Crystal & Symmetry & Case & measured & Functional & Remark & Result \\
\hline
MgCu2SiS4 & I-42m & +2.25% biaxial strain in the (001) plane & unstrained MgCu2SiS4 (Pmn21): band gap = 3.2 eV (powder, UV/Vis/NIR diffuse reflectance) & DFT-r2SCAN & - & calculated energy band gap 2.01 eV \\
Co7Al & Fm-3m & - & - & SCAN & - & average DOS within approximately ±0.2 eV of the Fermi level 0.610 states/eV per atom; near-E_F spin polarization -37.17 %; largest single-site spin moment (m_max) 1.643 μ_B \\
intermetallic Ir₆Zn₃ZrAl₂ & Immm & -0.75% biaxial strain in the (100) plane & - & PET-OMat-S (machine-learned potential) & - & wavenumber of the lowest-lying optical phonon at the Brillouin zone centre (negative if imaginary) 75.70 1/cm \\
intermetallic Y₂ZnPt₃ & R3̄m & - & - & rVV10 & - & average DOS within approximately ±0.2 eV of the Fermi level 0.494 states/eV per atom \\
Cs₂PtCl₂Br₂ & Pmm2 & - & - & DFT-PBEsol & - & volume 38.1 Å³ per atom \\
Ba₄CoCuO₆ (barium cobalt copper oxide) & C2/m & - & - & DFT-PBEsol & doubtful: the cell and its end members may not have kept one structure & mixing enthalpy with respect to Immm Ba₂CuO₃ and Immm Ba₂CoO₃ -26.96 meV per atom \\
K₂Li₄BiSb (potassium lithium bismuth antimonide) & Pmm2 & -0.75% uniaxial strain along [001] & - & MACE-MPA-0 (machine-learned potential) & - & elastic strain energy 0.068 meV per atom; uniaxial stress (tension positive) -0.101 GPa \\
BaPdO₃ (barium palladium oxide) & P6₃mc & - & - & LAK & doubtful & harmonic mean of the directional hole effective masses 3.277 m₀ \\
TiTaNbAl5 & P4/mmm & - & - & DFT-PBEsol & - & ρ(300 K) 18.3 uOhm cm \\
Sn₂TaNbO₇ (tin tantalum niobium oxide) & Cm & +3% uniaxial strain along [001], other dimensions held & - & DD-RSH-CAM & - & calculated direct band gap 3.423 eV \\
intermetallic Ba₂Al & I4/mmm & - & - & vdW-DF2 & - & wavenumber of the lowest-lying optical phonon at the Brillouin zone centre (negative if imaginary) 54.68 1/cm \\
MgCdZn₂S₄ (magnesium cadmium zinc sulfide) & P3m1 & - & - & DFT-PBEsol & - & harmonic mean of the directional hole effective masses 0.522 m₀; isotropic shear modulus μ (Hill approximation) 23.32 GPa; E_VRH 62.66 GPa; C11 97.64 GPa; C12 51.75 GPa \\